1. tetragonal CaCoIrSi2 in No. 119: PET-OMat-S (machine-learned potential) cell volume per atom 16.1 Å³ per atom
2. tetragonal As5BGa2In2 in No. 119: HSE06 hybrid DFT cell volume per atom 22.9 Å³ per atom
3. orthorhombic S4ScZn3 in No. 65: GGA-PBEsol cell volume per atom 16.6 Å³ per atom
4. trigonal Ge3P4 in No. 159: r2SCAN meta-GGA cell volume per atom 22.1 Å³ per atom
5. rhombohedral AsHgP in No. 160: GGA-PBEsol cell volume per atom 23.9 Å³ per atom
6. hexagonal Au2Mg3Sc3 in No. 189: GGA-PBEsol cell volume per atom 21.0 Å³ per atom
7. orthorhombic AlSi2Zr2 in No. 71: GGA-PBEsol cell volume per atom 16.9 Å³ per atom
8. tetragonal BInTaTi2 in No. 123: AM05 cell volume per atom 15.9 Å³ per atom
9. tetragonal InSc2Zr in No. 123, +1% equibiaxial strain in (001): DFT-LDA cell volume per atom 21.5 Å³ per atom
10. MgAlGaSnAs4 in I-4, at 1 GPa: r2SCAN meta-GGA cell volume per atom 24.7 Å³ per atom
11. trigonal LaO6PtSb in No. 149, +0.8% equibiaxial strain in (0001): GGA-PBEsol cell volume per atom 13.9 Å³ per atom
12. HfTiAu2 in P4mm, -1.5% biaxial strain in the (001) plane: r2SCAN meta-GGA cell volume per atom 17.9 Å³ per atom
13. monoclinic MoSe3Te3Zr2 in No. 8: BEEF-vdW (remark: not the ground state) cell volume per atom 29.0 Å³ per atom
14. tetragonal Mg5PdZn in No. 123: SG4 cell volume per atom 19.8 Å³ per atom
15. orthorhombic Al2InN3 in No. 36: DFT-LDA cell volume per atom 11.6 Å³ per atom
16. trigonal Ga6SSe5 in No. 156, uniaxially strained by +2.4% along [1-100]: rVV10 cell volume per atom 25.4 Å³ per atom
17. tetragonal Pt5Zn in No. 123: LAK cell volume per atom 15.7 Å³ per atom
18. rhombohedral AlIn2N5Y2 in No. 166: GGA-PBEsol cell volume per atom 12.4 Å³ per atom
19. Rh2O3(II)-type aluminum oxide: r2SCAN meta-GGA cell volume per atom 8.3 Å³ per atom [observed: Al2O3 (R-3c): volume 8.47 Å³/atom (300 K, diffraction)]
20. rhombohedral ordered In0.5Al0.5P0.25As0.75 in No. 160: HISS cell volume per atom 24.5 Å³ per atom
21. FeSi-type ruthenium monosilicide: SevenNet-0 (machine-learned potential) cell volume per atom 13.0 Å³ per atom
22. tetragonal Pd2Ta3Zn in No. 99: r2SCAN meta-GGA cell volume per atom 16.0 Å³ per atom
23. MgGaAsO in Pca21: HSE06 hybrid DFT cell volume per atom 16.9 Å³ per atom
24. hexagonal Ge2RhZn3Zr3 in No. 189: GGA-PBEsol cell volume per atom 16.6 Å³ per atom
25. tetragonal Co2Ti3W in No. 123: r2SCAN meta-GGA cell volume per atom 13.9 Å³ per atom
26. trigonal Ca2PbS3 in No. 164: MS1 cell volume per atom 24.8 Å³ per atom
27. tetragonal In2PbSn in No. 119, uniaxially strained by -2% along [010]: PET-OMAD-S (machine-learned potential) (remark: doubtful: it relaxed to a cell whose proportions differ from the given one's by over 8%) cell volume per atom 27.0 Å³ per atom
28. tetragonal ordered ZnGe0.5Si0.5N2 in No. 121: r2SCAN meta-GGA cell volume per atom 10.7 Å³ per atom
29. tetragonal CoTa3W2 in No. 123: EAM (force field) cell volume per atom 16.1 Å³ per atom
30. tetragonal AgAl5Ga in No. 123: LAK cell volume per atom 18.0 Å³ per atom
31. rhombohedral AuGaSrZn in No. 160: HSE06 hybrid DFT cell volume per atom 24.2 Å³ per atom
32. rhombohedral CuGe2InO6 in No. 146: r2SCAN+rVV10 cell volume per atom 10.0 Å³ per atom